Computed values

Crystal, Space group, Case, Functional, Remark, Result, experimental value
tetragonal Nb2CN, #123, "ε_biax = +1% in the (001) plane, all other strains zero", GGA-PBEsol, -, DOS within ~0.2 eV of EF 0.438 states/eV per atom; mean Fermi velocity ⟨vF⟩ 7.949 10⁵ m/s; direction-averaged in-plane stress σip (positive for tension) 7.749 GPa, -
monoclinic Cd6S5Se, #8, -, Stillinger-Weber (force field), without LO-TO splitting, highest phonon wavenumber at q = 0 (without LO–TO splitting) 378 1/cm, -
monoclinic Sn4Cu3Au4Pd, #12, P = 6 GPa, RPBE, -, DOS within ~0.4 eV of EF 0.313 states/eV per atom, -
rhombohedral AlGaSc2O6, #146, shear strain of +1.5% between the [0001] and [1-100] directions, GGA-PBE, doubtful, direction-averaged hole mass mh (harmonic mean) 1.571 m0, -
ε-iron monosilicide, #198, -, PET-MAD-S 1.6 (machine-learned potential), without LO-TO splitting, highest phonon wavenumber at q = 0 (without LO–TO splitting) 468 1/cm, "highest zone-centre phonon = 436 cm⁻¹ (cubic B20, Raman scattering)"
monoclinic Ga6ZnSiN8, #6, -, PBE0@PBE, -, computed lowest direct band-gap energy E_dir 3.833 eV, -
rhombohedral AlY2ScO6, #146, -, MACE-MPA-0 (machine-learned potential), -, formation energy from the elements -3.47 eV atom⁻¹, -
trigonal Zn6S2Se3Te, #156, shear strain of +3% between the [0001] and [1-100] directions, MACE-MPA-0 (machine-learned potential), -, elastic strain energy 1.306 meV atom⁻¹; shear stress component 0.594 GPa, -
orthorhombic magnesium chloride (MgCl2), #51, -, GW (G0W0 from PBE), -, computed lowest direct band-gap energy E_dir 7.054 eV, MgCl2 (R-3m): band gap = 9.2 eV
tetragonal FeNi, #129, "biaxial ε∥ = -1%, (110) plane", GGA-PBE, -, total magnetic moment per atom 1.60 Bohr magnetons per atom, "unstrained FeNi (alloy, Fm-3m): saturation moment per atom = 1.64 μB (magnetic induction)"
CdGeNAs, P3m1, at 1 GPa, GGA-PBE, -, mean atomic volume 19.8 Å^3/atom, -
Ni, Fm-3m, -, GGA-PBEsol, -, volumetric mass density 9.391 g/cm^3; nearest-neighbor distance averaged over all atoms 2.448 Å; cell length a 3.463 Å; mean distance between the nickel site and the 12 closest atoms 2.448 Å, "density = 8.85 g/cm³ (99.5% pure), a = 3.52 Å (fcc, 298 K)"
AgInCl4, R-3m, -, PBE+D3(BJ), -, CBM effective mass 0.41 m0, -
hexagonal indium nitride, -, -, HSE, -, computed lowest direct band-gap energy E_dir 0.573 eV, "band gap = 0.7 eV (wurtzite, 298 K, approximate)"
scotlandite (lead sulfite), -, -, HSE06@PBE, -, computed lowest direct band-gap energy E_dir 4.421 eV, -
tetragonal SnTiPb2O6, #123, -, SCAN, -, computed band gap 2.23 eV, -
orthorhombic Zr2SrBaO6, #38, -, DFT-LDA, doubtful: it includes the strain energy of another functional's geometry, formation energy from the elements -3.66 eV atom⁻¹, -
cubic perovskite strontium stannate, -, P = 3 GPa, GGA-PBE, -, cell length a 4.084 Å; volumetric mass density 6.198 g/cm^3; nearest-neighbor distance averaged over all atoms 2.211 Å; mean distance between the tin site and the 6 closest atoms 2.042 Å, "SrSnO3 (perovskite, Pnma) at ambient pressure: density = 6.434 g/cm³ (from unit-cell volume)"
Hg2SeTe, P3m1, "+3% uniaxial strain along [11-20], other dimensions held", HSE, doubtful: the gap is so narrow that the bands may be crossed or inverted, computed lowest direct band-gap energy E_dir 0.077 eV, -
monoclinic MnMgSe2, #8, "biaxial ε∥ = +1%, (001) plane", GGA-PBE, -, largest on-site spin moment 4.351 μB; elastic strain energy 0.941 meV atom⁻¹; direction-averaged in-plane stress σip (positive for tension) 0.587 GPa, -
tetragonal P2Se, #141, -, PET-OMAD-S (machine-learned potential), -, formation energy from the elements 0.14 eV atom⁻¹, -
W3Mn3Pt2, P-6m2, +1.5% biaxial strain in the (11-20) plane, PET-OMat-S (machine-learned potential), -, mean atomic volume 14.2 Å^3/atom, -
tetragonal CuYF2Cl2, #99, -, GGA-PBE, doubtful, direction-averaged hole mass mh (harmonic mean) 1.062 m0, -
ScVMnOs, F-43m, -, PBE+rVV10L, doubtful, total magnetic moment per atom 0.17 Bohr magnetons per atom, -